1. CdInAsS (space group Pca21): r2SCANh static relative permittivity 11
2. CuMg2V2O8 (space group P21/c, No. 14): r2SCAN+U, with HSE06's ε∞ static relative permittivity 9
3. ZrNF (space group P21/c, No. 14): DFT (r2SCAN) static relative permittivity 21
4. Aurivillius-phase Bi2W2O9 (space group Pbcn, No. 60): r2SCANh static relative permittivity 41
5. orthorhombic Al2Mo3O12: hybrid DFT (HSE06) static relative permittivity 7
6. beta-Ga2Se3 (space group Cc, No. 9): r2SCANh static relative permittivity 10
7. InGeTe3 (space group P-31m, No. 162): r2SCAN+rVV10 static relative permittivity 18
8. columbite TiO2: r2SCANh static relative permittivity 62; vs experiment: TiO2 (phase not stated): static permittivity = 100 (typical value)
9. Li2Ti4O9 (space group C2/m, No. 12): hybrid DFT (HSE06) static relative permittivity 17
10. Cd4TeSe3 (space group P-43m): B3LYP static relative permittivity 11
11. MoO(PO4) (space group Cc, No. 9): r2SCAN+U, with HSE06's ε∞ static relative permittivity 9
12. Mn3Fe4V6O24 (space group P-1, No. 2): r2SCAN+U+rVV10, with HSE06's ε∞ static relative permittivity 13
13. SrZrO3 (space group Pnma, No. 62): DFT (r2SCAN) static relative permittivity 36; vs experiment: static permittivity = 30 (perovskite, ceramic)
14. BaFe2O4 (space group Cmc21): r2SCAN+U, with HSE06's ε∞ static relative permittivity 11
15. tetragonal spinel LiZnNbO4: r2SCANh static relative permittivity 16; vs experiment: static permittivity = 14.6 (powder, microwave resonance at 8.7 GHz)
16. Ag2ZnSiO4 (space group Pc): r2SCAN+rVV10 static relative permittivity 9
17. TlSe-type TlInSe2: r2SCAN+rVV10 static relative permittivity 29
18. ordered Sr0.5Ca0.5O2 (space group C2, No. 5): r2SCANh static relative permittivity 8
19. α-GaGeTe: r2SCAN+D4 static relative permittivity 12
20. Bi2TiO5 (space group Cmc21, No. 36): HSEsol static relative permittivity 33
21. HgZn2S3 (space group Fdd2, No. 43): r2SCANh static relative permittivity 11
22. MgZn2Se3 (space group Cc, No. 9): r2SCANh static relative permittivity 8
23. LuZnGaO4 (space group P2/m): r2SCANh static relative permittivity 13
24. Al2GeTe (space group I-42d, No. 122): r2SCAN+rVV10 static relative permittivity 12
25. ZrSnO4 (space group P2/c): PBE0 static relative permittivity 18
26. Cs2CoSiO4 (space group Cmc21, No. 36): r2SCAN+U, with HSE06's ε∞ static relative permittivity 8
27. PbNi2V2O8 (space group I41cd, No. 110): r2SCAN+U, with HSE06's ε∞ static relative permittivity 15
28. Bi2Si2O7 (space group C2/m, No. 12): r2SCANh static relative permittivity 18
29. Ga4Sb3As (space group I-42m): r2SCAN+rVV10 static relative permittivity 16; vs experiment: GaAs0.25Sb0.75 (alloy): static permittivity = 13.6 (film, 77 K, spectral thermal emittance)
30. Ag3BO3 (space group R-3c, No. 167): DFT (r2SCAN) static relative permittivity 11
31. BaY2O4 (space group Pnma, No. 62): DFT (r2SCAN) static relative permittivity 18
32. FeV2O6 (space group C2/c): r2SCAN+U, with HSE06's ε∞ static relative permittivity 9